Computed values

alpha-quartz SiO2 (P3_221, no. 154), selenium atom occupying an oxygen lattice site (Se(O)), 1/18 substitution by HSE06 hybrid DFT -> calculated widest gap near the Fermi level 5.511 eV, calculated gap between filled and empty levels 5.511 eV [measured: undoped SiO2 (quartz, P3121): band gap = 9.0 eV (approximate)]
Ca2TaIr4Ga3 (C222), Hg substituting for Ga (4-fold site), 1 in 9 by BLYP -> density of states within about 0.4 eV of the Fermi level 0.510 states/eV per atom
Y4BiTe3 (I4/mmm), neutral Y vacancy (next to 1 Bi and 5 Te), 40-atom cell by DFT (PBEsol) -> density of states within about 0.4 eV of the Fermi level 0.466 states/eV per atom
Mg2Cd2Se3Te (Cm, no. 8), thallium atom occupying a cadmium lattice site (Tl(Cd)) (next to 4 Se), 1/8 substitution by DFT (PBEsol) (remark: doubtful: it relaxed to a cell whose proportions differ from the given one's by over 8%) -> net spin moment of the cell 0.833 μB, largest spin moment on one atom 0.152 μB
HfTiTa2Ge2(100) slab (I4mm, no. 107), film 7.6 angstroms in thickness by mBEEF (remark: doubtful: it includes the strain energy of another functional's geometry) -> surface energy 2.38 J/m²
Pd9Au2Zn (P4/mmm, no. 123), neutral palladium antisite on the gold site (Pd(Au)), supercell size: 24 atoms by OFR2 -> density of states within about 0.4 eV of the Fermi level 1.188 states/eV per atom
IrCo3Ni (R3m), (11-20) surface, 6.4 Å film by BEEF-vdW -> density of states within about 0.2 eV of the Fermi level 1.277 states/eV per atom, spin polarisation near the Fermi level -40.43 %, largest spin moment on one atom 1.871 μB
IrSbAs(001) slab (P2_1/c, no. 14), film 11.7 angstroms in thickness by HSE06 hybrid DFT -> work function 4.72 eV
Heusler TaCo2Al(110) slab, film 6.2 angstroms in thickness by DFT-LDA -> net moment 0.00 μB per atom
LaRh2B2N(100) slab (I4/mmm, no. 139), film 3.9 angstroms in thickness by DFT (PBEsol) -> surface energy 2.05 J/m²
In6NSb2PAs2 (Cm, no. 8) by DFT-LDA (remark: doubtful: it includes the strain energy of another functional's geometry) -> energy of formation -0.07 eV per atom
delafossite AgAlO2 (R-3m, no. 166) by DFT (PBEsol) -> volume 11.0 Å³ per atom [measured: AgAlO2 (P63/mmc): volume = 11.09 Å³/atom (diffraction)]
InAsF6(11-20) slab (R-3, no. 148), film 15.2 angstroms in thickness by DFT-LDA -> ionization potential 8.11 eV
Ga3Al3PSb5 (Pmm2, no. 25), tin atom occupying an antimony lattice site (Sn(Sb)) (site 4 of 5), 1/10 substitution by r2SCAN meta-GGA -> substitution energy 1.03 eV
Al2PN (Cm, no. 8), zinc atom occupying an aluminum lattice site (Zn(Al)) (site 2 of 4), dopant: Zn, 5.56% by HSE06+D3(BJ) -> calculated widest gap near the Fermi level 2.254 eV, calculated gap between filled and empty levels 0.000 eV, net spin moment of the cell 0.997 μB, largest spin moment on one atom 0.146 μB
KCuTe (P-6m2, no. 187), neutral vacancy on the copper sublattice (V(Cu)), pure-element reservoirs, 24-atom supercell by DFT-LDA (remark: doubtful: it includes the strain energy of another functional's geometry) -> defect formation energy 0.05 eV
Sc2Mn2CSi2 (I4/mmm, no. 139), neutral vacancy on the carbon sublattice (V(C)), supercell size: 35 atoms by r2SCAN meta-GGA (remark: doubtful) -> mean outward shift of the defect site's first shell of neighbours -0.016 Å, largest shift of a host atom 0.106 Å
In4Ga2AlAs7 (Cm, no. 8), neutral vacancy on the arsenic sublattice (V(As)) (site 1 of 7), pure-element reservoirs, 42-atom supercell by r2SCAN meta-GGA -> defect formation energy 2.73 eV
YAlCO (R-3m), (11-20) surface, 3.4 Å film by HSE06 hybrid DFT -> surface energy 1.50 J/m²
layered antiperovskite Na4OI2 by optB86b-vdW -> calculated smallest direct gap 2.366 eV
Cd4Zn3SeTe6 (R3m, no. 160), neutral vacancy on the cadmium sublattice (V(Cd)) (site 1 of 4), pure-element reservoirs, 42-atom supercell by DFT (PBEsol) -> defect formation energy 2.12 eV
La2Pd4Ge3As (P4mm, no. 99), neutral vacancy on the palladium sublattice (V(Pd)) (next to 2 As and 2 Ge), supercell size: 30 atoms by DFT (PBEsol) -> density of states within about 0.4 eV of the Fermi level 0.533 states/eV per atom
Hf3Ta2S2Se8 (Cm, no. 8), isolated sheet, thickness 1 layer by rVV10 -> energy of formation -1.01 eV per atom
K2NiF6 (Fm-3m), (111) surface, 14.0 Å film by PBEsol+U (remark: doubtful: it includes the strain energy of another functional's geometry) -> surface energy 0.13 J/m²